| Compound | Symmetry | System | Method | Remark | Result | lab value |
|---|---|---|---|---|---|---|
| GeSi4 | I-4m2 | neutral V_{Si} center (site 2 of 5), 50-atom cell | DFT (LDA) | - | calculated widest gap near the Fermi level 0.348 eV; calculated gap between filled and empty levels 0.000 eV | Si0.8Ge0.2 (alloy, amorphous): optical gap 1.62 eV (film, hydrogenated (a-Si1-xGex:H), glow discharge) |
| La2W2O9 | P-1 | K substituting for W (5-fold site), 1 in 4 | hybrid DFT (HSE06) | doubtful | calculated widest gap near the Fermi level 2.180 eV | - |
| kesterite Cu2ZnSnSe4 | I-4 | - | r²SCANh | doubtful | calculated widest gap near the Fermi level 0.640 eV | band gap 1.05 eV (kesterite, 300 K, direct) |
| tetragonal CaCl2 | - | - | rMS-RPBEl | - | calculated widest gap near the Fermi level 6.106 eV; calculated gap between filled and empty levels 6.106 eV | CaCl2 (Pnnm): band gap 10.5 eV (single crystal, XPS and quantum yield) |
| Cu2Al2SeTe3 | C2 | I_{Te} center (site 1 of 2), 8.33% I | LAK | - | calculated widest gap near the Fermi level 1.492 eV; calculated gap between filled and empty levels 0.000 eV | - |
| Fr2NaAsBr6 | Fm-3m | - | r²SCAN+rVV10 | - | calculated widest gap near the Fermi level 2.710 eV; calculated gap between filled and empty levels 2.710 eV | - |
| gallium aluminum antimonide (GaAl3Sb4) | P3m1 | neutral Sb_{Ga} center, 32-atom cell | B1WC | - | calculated widest gap near the Fermi level 0.572 eV; calculated gap between filled and empty levels 0.572 eV | - |
| yttrium scandium indium nitride (YSc4InN6) | P-3m1 | P_{N} center (next to 3 Sc and 3 Y), 1 in 18 | GW (G0W0 from r²SCAN) | - | calculated widest gap near the Fermi level 0.802 eV; calculated gap between filled and empty levels 0.802 eV | - |
| Hg2Zn5S6Se | P1 | - | DD-RSH-CAM | - | calculated widest gap near the Fermi level 2.205 eV; calculated gap between filled and empty levels 2.205 eV | - |
| monoclinic wolframite ScNbO4 | - | - | v2-sregTM | - | calculated widest gap near the Fermi level 3.760 eV; calculated gap between filled and empty levels 3.760 eV | band gap 4.8 eV (monoclinic wolframite-type, powder, UV-vis diffuse reflectance) |
| yttrium cadmium bismuth oxide (YCd2BiO6) | R3 | neutral O_{i} center, 30-atom cell | hybrid DFT (HSE06) | doubtful | calculated widest gap near the Fermi level 2.070 eV | - |
| SrHOI | C2/m | Br_{I} center, 12.5% Br | RS-DDH | - | calculated widest gap near the Fermi level 6.010 eV; calculated gap between filled and empty levels 6.010 eV | - |